Calculated properties

cubic SrZrO3 (space group Pm-3m); PBE0; formation energy -3.39 eV atom⁻¹; vs experimental value: SrZrO3 (Pnma): formation enthalpy = -422.6 kcal/mol (298 K)
ReNi (space group P4/mmm); r²SCAN; formation energy 0.10 eV atom⁻¹
CdGa4Sb4S (space group R3m); HSE06+D3; formation energy -0.29 eV atom⁻¹
SrLaMnNbO6 (space group P21); r²SCAN; formation energy -3.11 eV atom⁻¹
Zr3Co4Ge2Si2 (space group Immm); PBEsol; formation energy -0.84 eV atom⁻¹
kotoite-type Mg3(BO3)2; HSE06; formation energy -2.76 eV atom⁻¹
Ag3AsS4 (space group Pmn21); HSE06+D3; formation energy -0.13 eV atom⁻¹
LuTiO3F (space group C2/m), non-spin-polarized; r²SCAN; formation energy -3.71 eV atom⁻¹
1T-ZrS2 (space group P-3m1); optB86b-vdW; formation energy -1.64 eV atom⁻¹; vs experimental value: formation enthalpy = -577.4 kJ/mol (hexagonal, 298 K)
TaVB3 (space group Cmcm); r²SCAN; formation energy -0.81 eV atom⁻¹
Ti2AlB2 (space group Cmmm); r²SCAN; formation energy -0.82 eV atom⁻¹
tetragonal perovskite NaTaO3; r²SCAN; formation energy -2.89 eV atom⁻¹; vs experimental value: NaTaO3 (orthorhombic perovskite, Pnma): formation enthalpy = -1378 kJ/mol (powder, 298 K, oxide melt solution calorimetry with thermochemical cycle)
Nb3C2 (space group R-3m); r2SCAN+rVV10; formation energy -0.66 eV atom⁻¹
anti-Ruddlesden-Popper Sr4Sb2O; r2SCAN+rVV10; formation energy -1.84 eV atom⁻¹
C15 ScNi2; r²SCAN; formation energy -0.49 eV atom⁻¹; vs experimental value: formation enthalpy = -129 kJ/mol (give or take 0.024, by direct synthesis calorimetry)
CuAl2AsSe2 (space group I-4m2); r²SCAN; formation energy -0.70 eV atom⁻¹